Calculated properties

- CeF6Pb (space group #13): r2SCAN n(Pb 6s) per atom summed over filled states 1.9, Pb 6s-band center vs. VBM (occupied states) -3.88 eV, n(Pb 6p) per atom summed over filled states 0.6, Pb 6p-band center vs. VBM (occupied states) -3.16 eV, n(Ce 5d) per atom summed over filled states 1.1, Ce 5d-band center vs. VBM (occupied states) -3.34 eV
- BaErCuSe3 (space group Cmcm): r²SCAN+rVV10 principal component of the electric field gradient at the barium site -1.32 ×10²¹ V/m², EFG asymmetry (Ba) 0.89, Ba quadrupolar coupling constant CQ (absolute value) 7.56 MHz, highest pure quadrupole resonance frequency of barium 4.25 MHz, principal component of the electric field gradient at the copper site -0.95 ×10²¹ V/m², EFG asymmetry (Cu) 0.75
- TlAg2AlF6 (space group R-3): r2SCAN n(Al 3p) per atom summed over filled states 0.5, Al 3p-band center vs. VBM (occupied states) -4.57 eV, n(F 2p) per atom summed over filled states 5.7, F 2p-band center vs. VBM (occupied states) -3.49 eV
- Bi3PtSr3 (space group #12): r²SCAN+rVV10 n(Pt 5d) per atom summed over filled states 9.3, centroid of the occupied Pt 5d PDOS (EF = 0) -2.99 eV, n(Bi 6s) per atom summed over filled states 1.8, centroid of the occupied Bi 6s PDOS (EF = 0) -11.01 eV, n(Bi 6p) per atom summed over filled states 4.2, centroid of the occupied Bi 6p PDOS (EF = 0) -2.46 eV
- BiEuO8V2 (space group #119): HSE06 theoretical band gap 2.84 eV [measured: BiEuO8V2 (alloy, I41/amd): band gap = 2.64 eV (diffuse reflectance)]
- PdRu4Sc5 (space group #123): r2SCAN color coordinate L* 71, colour parameter a* -1, b* coordinate in CIELAB colour space 3, metric chroma C*ab 4
- F6HgNi2 (space group #162): r²SCAN+U enthalpy of formation -2.06 eV atom⁻¹
- Ca2RuZn2 (space group #71): r2SCAN stiffness coefficient c11 86.2 GPa, stiffness coefficient c12 65.8 GPa, stiffness coefficient c13 13.5 GPa, stiffness coefficient c22 60.9 GPa, stiffness coefficient c23 29.4 GPa, stiffness coefficient c33 89.2 GPa